{"formula": "lanthanum orthotantalate", "sg": "#36", "xc": "r2SCAN", "non-SOC r2SCAN band gap [eV]": 3.88}
{"formula": "Sr₃Ca₂(PO₄)₃F", "sg": "#1", "xc": "r2SCAN", "non-SOC r2SCAN band gap [eV]": 6.19}
{"formula": "γ-TCP", "xc": "r2SCAN", "non-SOC r2SCAN band gap [eV]": 6.30}
{"formula": "KYZnSe3", "sg": "Cmcm", "xc": "r2SCAN", "non-SOC r2SCAN band gap [eV]": 2.54}
{"formula": "C₁₁H₁₇N₃O₄S", "sg": "#2", "xc": "r2SCAN", "non-SOC r2SCAN band gap [eV]": 2.66}
{"formula": "C₈H₁₀O₈P₂U", "sg": "#14", "xc": "r2SCAN", "non-SOC r2SCAN band gap [eV]": 1.68}
{"formula": "LaAgTe2", "sg": "Amm2", "xc": "r2SCAN", "non-SOC r2SCAN band gap [eV]": 0.39}
{"formula": "sodium tetrachlorogallate", "sg": "#19", "xc": "r2SCAN", "non-SOC r2SCAN band gap [eV]": 5.05}
{"formula": "cubic perovskite RbSrCl₃", "xc": "r2SCAN", "non-SOC r2SCAN band gap [eV]": 5.42}
{"formula": "Rb₂La₂CeO₆", "sg": "#12", "xc": "r2SCAN", "non-SOC r2SCAN band gap [eV]": 2.71}
{"formula": "Li2Ca2P6O18·8H2O", "sg": "P-1", "xc": "r2SCAN", "non-SOC r2SCAN band gap [eV]": 6.12}
{"formula": "Mo3Te2Se7Br10", "sg": "P-1", "xc": "r2SCAN", "non-SOC r2SCAN band gap [eV]": 1.75}
{"formula": "RbK2Br3", "sg": "Immm", "xc": "r2SCAN", "non-SOC r2SCAN band gap [eV]": 5.07}
{"formula": "YCuTe2", "sg": "Pnma", "xc": "r2SCAN", "non-SOC r2SCAN band gap [eV]": 0.81, "observed": "YCuTe2 (low-temperature trigonal, P-3m1): band gap = 0.6 eV (ceramic)"}
{"formula": "BaPt(AsO₄)₂", "sg": "#12", "xc": "r2SCAN", "non-SOC r2SCAN band gap [eV]": 1.96}
{"formula": "KScTeSe", "sg": "#160", "xc": "r2SCAN", "non-SOC r2SCAN band gap [eV]": 1.16}